1. cadmium chloride (CdCl2) [R-3m, no. 166], 2D form, 4-layer: HSE06@PBE electron affinity 4.04 eV
2. Zn2HgCdSe4 [Pmm2, no. 25]: PBE volume 26.7 Å³/atom
3. TiSc2SiO7 [Cm, no. 8]: PBE (remark: doubtful: it includes the strain energy of another functional's geometry) energy of mixing from Sc2Si2O7 and Sc2Ti2O7 in the C2/m structure 6.177 meV/atom
4. ZnHgSeTe [R3m, no. 160]: LDA (remark: doubtful) density of states within about 0.2 eV of the Fermi level 0.035 states/eV per atom
5. rock-salt AgCl [Fm-3m]: r²SCAN volume 21.3 Å³/atom; vs measured: volume = 21.33 Å³/atom (diffraction)
6. WVS4 [C2/m]: PBE+D3(BJ) formation energy -0.97 eV/atom
7. B2 rubidium iodide, (110) face, 15.4 Å thick film: PBE+D4 (remark: doubtful: it includes the strain energy of another functional's geometry) surface energy 0.18 J/m2
8. WTaS2Se2 [P3m1, no. 156], substitutional bromine on the selenium site (BrSe) (next to 3 W), 1 out of 8: LDA (remark: doubtful: the cells may differ in a second way, such as a distortion that only some of them made, so their differences needn't come from the stated change) density of states within about 0.4 eV of the Fermi level 0.415 states/eV per atom
9. IrLaGe3 [I4mm, no. 107], (100) face, 11.2 Å thick film: PBE surface energy 0.94 J/m2
10. Al5Co4Nb2Ti [Pm, no. 6]: PBEsol volume 13.5 Å³/atom
11. Pb2SeTe [R-3m, no. 166], (11-20) face, 4.5 Å thick film: HSEsol electron affinity 3.43 eV
12. AuAsTe2 [P3m1]: PBEsol lattice constant a 4.678 Å, lattice constant c 6.444 Å, density 7.165 g/cm³, mean distance to the nearest neighbour 2.662 Å, shortest distance between two atoms 2.631 Å
13. CoMnB2 [Pmn2_1, no. 31], (100) face, 6.0 Å thick film: PBEsol mean distance to the nearest neighbour 1.920 Å, distance between the film's outermost nuclei 4.601 Å, shortest distance between two atoms 1.772 Å
14. GaIn2P2As [Imm2, no. 44]: r²SCAN lattice constant a 4.116 Å, lattice constant b 12.31 Å, lattice constant c 5.838 Å, density 4.898 g/cm³, mean distance to the nearest neighbour 2.444 Å, shortest distance between two atoms 2.363 Å
15. W2CO [P3m1, no. 156], (11-20) face, 8.8 Å thick film: PBEsol mean distance to the nearest neighbour 2.006 Å, distance between the film's outermost nuclei 7.574 Å, shortest distance between two atoms 1.961 Å
16. rutile GeO2 [P42/mnm], (101) surface, 9.7 Å film: PBE+D3(BJ) ionization energy 7.15 eV